Computed values

compound & space group & case & method & remark & result & experiment \\
\hline
Zr$_2$PbBaO$_6$ & Pmm2, orthorhombic & - & GGA-PBEsol & - & a-axis lattice constant 4.166 Å; lattice parameter b 8.325 Å; lattice constant c 4.202 Å & - \\
Ag$_3$O$_4$ (010) & P2$_1$/c, monoclinic & 13.8 Å thick film & LDA & doubtful: it includes the strain energy of another functional's geometry & E$_{surf}$ 1.29 J/m2 & - \\
SnSb2S2Te2 & R3m & sheet, 2 layers & HSE & doubtful: the step to a band edge, which was taken from another method's bands, may not hold here & calculated band gap 0.25 eV & - \\
SnSi$_3$S$_8$ & C2, monoclinic & - & revPBE & doubtful & electron effective mass m* 1.41 m_0 & - \\
Hf$_5$CN$_4$ & I4/m, tetragonal & - & GGA-PBE & - & a-axis lattice constant 7.210 Å; lattice constant c 4.556 Å & - \\
LiAlBr₄ & Cmmm & - & HSE & - & calculated largest energy gap near the Fermi level 3.718 eV; calculated occupied-unoccupied gap 3.718 eV & - \\
InPd & Pm-3m, cubic & - & SevenNet-l3i5 (machine-learned potential) & - & average volume per atom 18.1 A^3/atom & - \\
MoWTaP$_3$ & P3m1, trigonal & neutral point defect W$_\text{Ta}$, 24 atoms/cell & GGA-PBE & - & density of states within about 0.4 eV of the Fermi energy 0.423 states/eV per atom & - \\
B$_2$NP & R3m, rhombohedral & - & vdW-DF-cx & - & calculated band gap 0.22 eV & - \\
MoSiC2 & P3m1 & (11-20) surface, 7.8 Å film & PET-MAD-S 1.6 (machine-learned potential) & - & E$_{surf}$ 1.95 J/m2 & - \\
1T-HfS2 & P-3m1 & Cl substituting for S, 1 in 18 & rev-vdW-DF2 & - & calculated largest energy gap near the Fermi level 1.138 eV; calculated occupied-unoccupied gap 0.000 eV & undoped HfS2 (1T octahedral layered, P-3m1): band gap 1.96 eV \\
bcc Fe & Im-3m & (111) surface, 10.6 Å film & GGA-PBEsol & - & density of states within about 0.2 eV of the Fermi energy 1.192 states/eV per atom; spin polarization near the Fermi level 11.92 %; maximum atom-resolved spin moment 2.753 Bohr magnetons & - \\
ZnMg$_2$O$_3$ (10-10) & P-3m1, trigonal & 10.4 Å thick film & GGA-PBEsol & - & E$_{surf}$ 2.69 J/m2 & - \\
Ga5AlN6 & P31m & (10-10) surface, 14.3 Å film & HSE06@PBE & - & calculated band gap 3.41 eV & - \\
Cd$_3$SSe$_2$ & Cm, monoclinic & - & Stillinger-Weber (force field) & - & average volume per atom 26.7 A^3/atom & - \\
TaZrB$_4$ & P6/mmm, hexagonal & - & GGA-PBE & - & density of states within about 0.4 eV of the Fermi energy 0.233 states/eV per atom & - \\
SnAl$_2$Ga$_4$Li$_4$Ge & Cm, monoclinic & - & r²SCAN+rVV10 & - & density of states within about 0.4 eV of the Fermi energy 0.258 states/eV per atom & - \\
Sb$_2$S$_3$ & C2/m, monoclinic & freestanding sheet, 2-layer stack & PBE+D3(BJ) & - & mean NN distance 2.508 Å; geometric thickness (center to center of the outermost atoms) 15.63 Å; mean interlayer distance 9.008 Å & - \\
MgTe & Cmc2$_1$, orthorhombic & point defect P$_\text{Te}$, +1.5% (10-10) epitaxial strain, dopant fraction 1/16 & GGA-PBE & - & a-axis lattice constant 4.676 Å; lattice parameter b 7.714 Å; lattice constant c 7.611 Å; average nearest-neighbor distance at the 4-coordinate dopant site 2.549 Å; ΔV$_{atom}$/V$_{atom}$ -1.917 % & - \\
ilmenite-type SnZnO$_3$ (0001) & R-3, rhombohedral & 14.3 Å thick film & GGA-PBEsol & - & electron affinity 5.48 eV & - \\
SbSeI & Pnma, orthorhombic & point defect S$_\text{I}$, 1 in every 8 substituted & r²SCANh & doubtful: the k-mesh, or the interpolation on it, may be too coarse & calculated largest energy gap near the Fermi level 1.599 eV; cell spin magnetic moment 0.500 Bohr magnetons; maximum atom-resolved spin moment 0.110 Bohr magnetons & undoped SbSeI (Pnma): band gap 1.66 eV \\
ZrHf$_2$Se$_6$ & C2/m, monoclinic & - & PBE+D3(BJ) & - & average volume per atom 24.3 A^3/atom & - \\
SnPtSSe3 & - & sheet & TPSS & doubtful & electron affinity 4.77 eV & - \\
Ni$_2$Pd (11-20) & P-3m1, trigonal & 6.6 Å thick film & GGA-PBE & - & mean NN distance 2.442 Å; z$_{max}$ − z$_{min}$ of the slab's atomic positions 5.492 Å; minimum interatomic distance 2.372 Å & - \\
NaH$_6$TeO$_6$F & R3, rhombohedral & neutral point defect H$_\text{i}$, 30 atoms/cell & PBE+D4 & doubtful & cell spin magnetic moment 0.000 Bohr magnetons; maximum atom-resolved spin moment 0.000 Bohr magnetons & - \\
D0a Ni$_3$Nb (100) & - & 8.4 Å thick film & GGA-PBEsol & - & density of states within about 0.2 eV of the Fermi energy 0.747 states/eV per atom & - \\
polar orthorhombic HfO$_2$ (100) & Pca2$_1$, orthorhombic & 7.8 Å thick film & GGA-PBE & doubtful: it includes the strain energy of another functional's geometry & E$_{surf}$ 1.14 J/m2 & - \\
Pb$_2$SnSiCGe$_3$ (010) & Amm2, orthorhombic & 20.7 Å thick film & r²SCAN & doubtful: it includes the strain energy of another functional's geometry & E$_{surf}$ 0.87 J/m2 & - \\
ordered InGa₀.₅Al₀.₅O₃ & P6̄m2 & Hᵢ×, 30-atom cell, μ_i = μ_i(pure element) & SevenNet-0 (machine-learned potential) & - & E$_f$ 0.88 eV & - \\
SnO$_2$ & - & (001)-oriented slab, ca. 8 Å thick, outermost oxygen exchanged for selenium & GGA-PBE & - & ionisation energy 5.90 eV & - \\
TiSrLiH$_6$ & F-43m, cubic & point defect Ni$_\text{Li}$, 1 in every 4 substituted & revPBE & doubtful & cell spin magnetic moment 7 Bohr magnetons; maximum atom-resolved spin moment 1.130 Bohr magnetons & - \\
cubic K$_3$Sb (110) & - & 14.5 Å thick film & optB88-vdW & - & ionisation energy 2.11 eV & K3Sb (phase not stated): ionisation energy 2.6 eV (film, photoelectric threshold energy, photoemission threshold) \\